Computed values

Mn3AgN (P-4m2), ε_biax = -1.5% in the (001) plane
functional: r²SCAN
density of states within about 0.4 eV of the Fermi energy: 0.487 states/eV per atom
maximum local spin moment: 3.606 μ_B
lab value: unstrained Mn3AgN (Pm-3m): ordered moment 3.1 μB (for Mn, at 4.2 K)

L10 PtPd
functional: rSCAN
remark: doubtful
density of states within about 0.4 eV of the Fermi energy: 1.509 states/eV per atom

MnFeNi (Cm), uniaxial [010] strain of -0.75%
functional: PBE
density of states within about 0.4 eV of the Fermi energy: 1.349 states/eV per atom
maximum local spin moment: 1.889 μ_B
strain energy per atom: 0.681 meV per atom
stress along the uniaxial loading direction (positive for tension): -2.593 GPa

PbSi7C4Ge4 (P3m1), pressurized to 7.5 GPa
functional: PBE
density of states within about 0.4 eV of the Fermi energy: 0.272 states/eV per atom

ordered WSnS3.5Se0.5 (Pm)
functional: r2SCAN+D3(BJ)
density of states within about 0.4 eV of the Fermi energy: 0.289 states/eV per atom

HfNbO4 (P2_1/m)
functional: r²SCAN
density of states within about 0.4 eV of the Fermi energy: 0.339 states/eV per atom

V3O4 (Fd-3m), ε_biax = -1.2% in the (001) plane
functional: MS2
density of states within about 0.4 eV of the Fermi energy: 0.321 states/eV per atom
spin polarisation of the electronic states near the Fermi level: 98.13 %
maximum local spin moment: 2.221 μ_B
strain energy per atom: -12.27 meV per atom
⟨σ∥⟩ (tension positive): 0.449 GPa

Cu5FeSe6 (P3m1)
functional: PBE
density of states within about 0.4 eV of the Fermi energy: 0.595 states/eV per atom
spin polarisation of the electronic states near the Fermi level: -22.03 %
maximum local spin moment: 1.587 μ_B